Calculated properties

Formula	Symmetry	System	Method	Remark	Result	experimental value
PbSnFe2	P-6m2	-	MACE-MPA-0 (machine-learned potential)	-	wavenumber of the lowest-lying optical phonon at the Brillouin zone centre (negative if imaginary) 48.65 cm^-1	-
SiGe5P8	Pm	-	SevenNet-0 (machine-learned potential)	-	wavenumber of the lowest-lying optical phonon at the Brillouin zone centre (negative if imaginary) -109.9 cm^-1	-
GaInO3	R3c	+4.5% uniaxial strain along [0001]	DFT-PBEsol	-	wavenumber of the lowest-lying optical phonon at the Brillouin zone centre (negative if imaginary) 126.0 cm^-1	-
CSi9	I-4	-	SevenNet-0 (machine-learned potential)	-	wavenumber of the lowest-lying optical phonon at the Brillouin zone centre (negative if imaginary) 159.4 cm^-1	-
BiLiO3	R-3	-	DFT (LDA)	-	wavenumber of the lowest-lying optical phonon at the Brillouin zone centre (negative if imaginary) 92.29 cm^-1	-
MgB2CGe	Pmn21	-	PET-OMat-S (machine-learned potential)	-	wavenumber of the lowest-lying optical phonon at the Brillouin zone centre (negative if imaginary) -68.53 cm^-1	-
rutile SnO2	P42/mnm	+3% uniaxial strain along [001], other dimensions held	rigid-ion Morse (force field)	-	wavenumber of the lowest-lying optical phonon at the Brillouin zone centre (negative if imaginary) 166.5 cm^-1	-
Ta3VO10	Pm	-	MACE-MPA-0 (machine-learned potential)	-	wavenumber of the lowest-lying optical phonon at the Brillouin zone centre (negative if imaginary) -543.8 cm^-1	-
YInN2	P4/mmm	-	DFT-PBEsol	-	wavenumber of the lowest-lying optical phonon at the Brillouin zone centre (negative if imaginary) 115.0 cm^-1	-
Mo4SSe6Te	Pm	-	SevenNet-l3i5+D3(BJ) (machine-learned potential)	-	wavenumber of the lowest-lying optical phonon at the Brillouin zone centre (negative if imaginary) 15.16 cm^-1	-
GaInS2	R3m	-	PBE+D3(BJ)	-	wavenumber of the lowest-lying optical phonon at the Brillouin zone centre (negative if imaginary) 56.21 cm^-1	-
SnSi3O8	Immm	-	DFT-PBEsol	-	wavenumber of the lowest-lying optical phonon at the Brillouin zone centre (negative if imaginary) 120.3 cm^-1	-
Al3PAs2	Imm2	-	DFT (LDA)	-	wavenumber of the lowest-lying optical phonon at the Brillouin zone centre (negative if imaginary) 93.76 cm^-1; average high-frequency dielectric constant 9.096; mean long-wavelength refractive index 3.016	-
SnSi3C4	Amm2	-1.6% uniaxial strain along [100]	DFT-PBEsol	-	wavenumber of the lowest-lying optical phonon at the Brillouin zone centre (negative if imaginary) 149.8 cm^-1	-
Zn3Cs2N2Te	P6/mmm	-	MACE-MPA-0+D3(BJ) (machine-learned potential)	-	wavenumber of the lowest-lying optical phonon at the Brillouin zone centre (negative if imaginary) -51.91 cm^-1	-
Ni2Si	Fm-3m	-	DFT-PBEsol	-	wavenumber of the lowest-lying optical phonon at the Brillouin zone centre (negative if imaginary) 248.5 cm^-1	-
w-BN	P63mc	-1% biaxial strain in the (10-10) plane	DFT-PBE	-	wavenumber of the lowest-lying optical phonon at the Brillouin zone centre (negative if imaginary) 472.8 cm^-1	-
MgCd3S2Se2	Cmm2	-	DFT-PBEsol	-	wavenumber of the lowest-lying optical phonon at the Brillouin zone centre (negative if imaginary) 44.41 cm^-1	-
SiO2	P6222	+1% biaxial strain in the (0001) plane	Tersoff (force field)	-	wavenumber of the lowest-lying optical phonon at the Brillouin zone centre (negative if imaginary) -112.7 cm^-1	-
SnGe	C2/m	+2.25% biaxial strain in the (001) plane, other dimensions held	PET-OMAD-S (machine-learned potential)	-	wavenumber of the lowest-lying optical phonon at the Brillouin zone centre (negative if imaginary) 41.60 cm^-1	-
CuAlO2	P63/mmc	on the lattice of CuGaO2	DFT-PBEsol	-	wavenumber of the lowest-lying optical phonon at the Brillouin zone centre (negative if imaginary) 83.78 cm^-1; average high-frequency dielectric constant 5.435; mean long-wavelength refractive index 2.331; optical birefringence (extraordinary minus ordinary) -0.274	unstrained CuAlO2 (R-3m): electronic permittivity 3.6 (single crystal, along c, refractive index from interference fringes)
Mo2AlCuO8	P2	-	PET-MAD-S 1.6 (machine-learned potential)	-	wavenumber of the lowest-lying optical phonon at the Brillouin zone centre (negative if imaginary) 116.3 cm^-1	-
ScInN2	P3m1	-	PET-OMat-S (machine-learned potential)	-	wavenumber of the lowest-lying optical phonon at the Brillouin zone centre (negative if imaginary) 121.7 cm^-1	-
Bi3Te2S	P-3m1	-2.4% biaxial strain in the (0001) plane	PBE+D3(BJ)	-	wavenumber of the lowest-lying optical phonon at the Brillouin zone centre (negative if imaginary) 18.74 cm^-1	-
HfZrO4	P-4m2	-	DFT-PBE	doubtful	wavenumber of the lowest-lying optical phonon at the Brillouin zone centre (negative if imaginary) 54.32 cm^-1	-
CsCl	Pm-3m	-1.5% biaxial strain in the (110) plane	AM05	-	wavenumber of the lowest-lying optical phonon at the Brillouin zone centre (negative if imaginary) 84.04 cm^-1	-
Sn2Fe3Mo3	R-3m	-	MACE-MPA-0 (machine-learned potential)	-	wavenumber of the lowest-lying optical phonon at the Brillouin zone centre (negative if imaginary) 76.15 cm^-1	-
SnNiPd2	Pmmn	-	SevenNet-0 (machine-learned potential)	-	wavenumber of the lowest-lying optical phonon at the Brillouin zone centre (negative if imaginary) 65.82 cm^-1	-
Al5In2As5Sb2	R3m	-	GFN1-xTB (tight binding)	-	wavenumber of the lowest-lying optical phonon at the Brillouin zone centre (negative if imaginary) -51.18 cm^-1	-
PbInLi2	Fm-3m	-	PBE+D3	-	wavenumber of the lowest-lying optical phonon at the Brillouin zone centre (negative if imaginary) 71.20 cm^-1	-
ilmenite-type NbLiO3	-	-	DFT-PBEsol	-	wavenumber of the lowest-lying optical phonon at the Brillouin zone centre (negative if imaginary) 169.4 cm^-1; average high-frequency dielectric constant 4.505; mean long-wavelength refractive index 2.122; optical birefringence (extraordinary minus ordinary) -0.420	NbLiO3 (R3c): electronic permittivity 4.5 (single crystal, at 1060 nm, square of refractive index at 1.06 um), refractive index 2.2 (at 1550 nm), size of the birefringence 0.09 (single crystal, at 589 nm)
Al2NiRh	P4/mmm	-3.6% biaxial strain in the (001) plane	DFT-PBE	-	wavenumber of the lowest-lying optical phonon at the Brillouin zone centre (negative if imaginary) 149.2 cm^-1	-